{"formula": "PbSrHf2O6", "sg": "P4/mmm", "case": "fixed BaSrHf2O6 cell", "xc": "GGA-PBEsol", "mean distance to the nearest neighbour [Å]": 2.229, "mean distance from the Pb site to its 12 nearest neighbours [Å]": 2.927}
{"formula": "Zr5CN4", "sg": "C2/m", "case": "(100)-plane biaxial strain: +3%", "xc": "r²SCAN", "lattice constant a [Å]": 10.73, "lattice constant b [Å]": 3.364, "lattice constant c [Å]": 8.230, "density [g/cm³]": 6.802, "mean distance to the nearest neighbour [Å]": 2.295, "shortest distance from C to its first shell of neighbours [Å]": 2.276}
{"formula": "ordered ZnSe0.5Te0.25S0.25", "sg": "Amm2", "xc": "HSE", "calculated band gap [eV]": 1.64}
{"formula": "ordered Rb0.5Li0.5PbCl3", "sg": "P4/mmm", "xc": "MACE-MPA-0 (machine-learned potential)", "volume [Å³/atom]": 36.6}
{"formula": "ScTaO4", "sg": "Pnc2", "case": "uniaxial strain ∥ [001]: -1.6%", "xc": "r²SCAN", "energy relative to the unstrained cell [meV/atom]": 1.724, "uniaxial stress, positive in tension [GPa]": -2.960}
{"formula": "Ti3NiSi4", "sg": "Pm", "case": "uniaxial strain ∥ [010]: +0.5%", "xc": "r²SCAN", "volume [Å³/atom]": 14.1}
{"formula": "ordered InP0.5As0.5", "sg": "P3m1", "xc": "GGA-PBE", "lowest optical phonon at the zone centre (negative if imaginary) [cm⁻¹]": 34.83}
{"formula": "rutile GeO2", "xc": "SevenNet-l3i5+D3(BJ) (machine-learned potential)", "formation energy [eV/atom]": -1.71, "experimental value": "formation enthalpy -580.1 kJ/mol, or -2.004 eV/atom (298.15 K)"}
{"formula": "NiCoIn", "sg": "P6_3/mmc", "xc": "PET-OMat-S (machine-learned potential)", "lowest optical phonon at the zone centre (negative if imaginary) [cm⁻¹]": -78.73}
{"formula": "Co3NiGe4", "sg": "R3", "xc": "GGA-PBEsol", "lattice constant a [Å]": 6.478, "lattice constant c [Å]": 7.963, "density [g/cm³]": 9.055, "mean distance to the nearest neighbour [Å]": 2.369, "shortest distance from Co to its first shell of neighbours [Å]": 2.362, "longest distance from Co to its first shell of neighbours [Å]": 2.844}
{"formula": "ordered ZnS0.5Se0.5", "sg": "P3m1", "case": "uniaxial [11-20] strain of +2%, laterally clamped", "xc": "GGA-PBE", "remark": "without LO-TO splitting", "highest zone-center phonon frequency [cm-1]": 279}
{"formula": "Mg2AuSn", "sg": "F-43m", "xc": "PET-MAD-S 1.6 (machine-learned potential)", "elastic constant C11 [GPa]": 14.46, "elastic constant C12 [GPa]": 63.93, "elastic constant C44 [GPa]": -9.43}
{"formula": "γ-GaSe", "case": "(0001)-plane biaxial strain: -3%", "xc": "DFT-LDA", "volume [Å³/atom]": 22.8, "experimental value": "unstrained GaSe (P63/mmc): volume 24.24 Å³/atom (diffraction)"}
{"formula": "CsLuS2O8", "sg": "C2/m", "case": "(100)-plane biaxial strain: +1.5%", "xc": "MACE-MPA-0+D3(BJ) (machine-learned potential)", "energy relative to the unstrained cell [meV/atom]": 1.407, "mean in-plane stress, positive in tension [GPa]": 0.804}
{"formula": "NbWMo5", "sg": "Fmm2", "case": "uniaxial [001] strain of +1.6%, laterally clamped", "xc": "GGA-PBEsol", "mean distance to the nearest neighbour [Å]": 2.725, "shortest distance from W to its first shell of neighbours [Å]": 2.727, "longest distance from W to its first shell of neighbours [Å]": 2.740}
{"formula": "BiSb5Te6", "sg": "P3m1", "case": "+1% uniaxial strain along [11-20], other dimensions held", "xc": "PBE+D3(BJ)", "energy relative to the unstrained cell [meV/atom]": 0.821, "uniaxial stress, positive in tension [GPa]": 0.837}
{"formula": "HgCrO2", "sg": "Pnma", "xc": "PBE+U", "largest spin moment on one atom [μB]": 2.980}
{"formula": "PrMnCo", "sg": "Ima2", "case": "(001)-plane biaxial strain: +2.4%", "xc": "MACE-MPA-0 (machine-learned potential)", "remark": "doubtful: it relaxed to a cell whose proportions differ from the given one's by over 8%", "energy relative to the unstrained cell [meV/atom]": 5.243, "mean in-plane stress, positive in tension [GPa]": 1.935}
{"formula": "wurtzite ZnS", "xc": "DFT-LDA", "elastic constant C33 [GPa]": 164.7, "elastic constant C44 [GPa]": 30.56, "experimental value": "C33 138 GPa (single crystal, ultrasonic), C44 28 GPa (single crystal, ultrasonic)"}
{"formula": "Al4PN3", "sg": "P-43m", "xc": "GGA-PBEsol", "bulk modulus [GPa]": 155}
{"formula": "SnSiSSe3", "case": "sheet, +1.2% biaxial strain in its plane", "xc": "HSE", "calculated band gap [eV]": 0.70}
{"formula": "Ni2CuSn", "sg": "Amm2", "case": "shear strain of +2.25% between the [010] and [001] directions", "xc": "r²SCAN", "density of states within about 0.2 eV of the Fermi level [states/eV per atom]": 0.575, "energy relative to the unstrained cell [meV/atom]": 1.073, "shear stress [GPa]": 1.226}
{"formula": "LaMnBiO", "sg": "P4/nmm", "case": "at 4 GPa", "xc": "optB88-vdW+U", "largest spin moment on one atom [μB]": 4.310}
{"formula": "Al3B5N8", "sg": "Imm2", "case": "at 3 gigapascals", "xc": "PBE+D3(BJ)", "density [g/cm³]": 2.986, "mean distance to the nearest neighbour [Å]": 1.575, "shortest distance from Al to its first shell of neighbours [Å]": 1.686, "longest distance from Al to its first shell of neighbours [Å]": 1.773, "change in volume [%]": -17.83}